Calculated properties

Na₃MgSbSe [P4/nmm] by r²SCAN+rVV10 => volume 26.9 Å³/atom
CsRhP [P4/nmm] by vdW-DF3-opt2 => volume 30.4 Å³/atom
TlSbF₈ [P1̄] by r²SCAN+rVV10 => volume 13.4 Å³/atom
strontium gallate [P6₃22] by DFT-r2SCAN => volume 15.0 Å³/atom; vs expt.: SrGa2O4 (P21/c): volume = 14.42 Å³/atom (diffraction)
OsRh₃ [P4/mmm] by DFT-PBE => volume 14.1 Å³/atom
BiSnI [P3m1], no spin by r²SCAN+rVV10 => volume 41.2 Å³/atom
PbCuOBr [P2₁/m] by rev-vdW-DF2 => volume 22.0 Å³/atom
ZrTi₂Ge [P4/mmm] by DFT-r2SCAN => volume 18.1 Å³/atom
BaMg₂Al₂N₄ [Cm] by DFT-r2SCAN => volume 12.8 Å³/atom
chalcopyrite cadmium silicon arsenide [I4̄2d] by HSE06+D3 => volume 23.0 Å³/atom
RbMgP [P4/nmm] by r²SCAN+rVV10 => volume 26.3 Å³/atom
B1 scandium phosphide by DFT-r2SCAN => volume 18.8 Å³/atom; vs expt.: volume = 18.74 Å³/atom (diffraction)
lithium aluminum disulfide [P1], spin polarisation off by DFT-r2SCAN => volume 19.7 Å³/atom
Pd9Tl2Pb [I4mm] by DFT-r2SCAN => volume 16.6 Å³/atom
CaGaAlO₄ [P2₁/m] by DFT-r2SCAN => volume 11.3 Å³/atom
TlMo6Se8 [R-3] by DFT-r2SCAN => volume 22.3 Å³/atom
NbRhSb [Pnma] by r²SCAN+rVV10 => volume 17.6 Å³/atom
LiReAl [P4/nmm] by DFT-r2SCAN => volume 15.2 Å³/atom
NdNiIn₂ [Cmcm] by DFT-r2SCAN => volume 21.7 Å³/atom
Rb2PtAs2 [Cmcm] by r²SCAN+rVV10 => volume 29.9 Å³/atom
NaCu4S4 [P-3m1] by DFT-PBE => volume 17.3 Å³/atom
TlGeCl₇ [P3̄] by vdW-DF-cx => volume 32.1 Å³/atom
Mg6Cd2Sn [P-62m] by DFT-r2SCAN => volume 21.9 Å³/atom
KNbO₂ [P6₃/mmc] by DFT-r2SCAN => volume 12.6 Å³/atom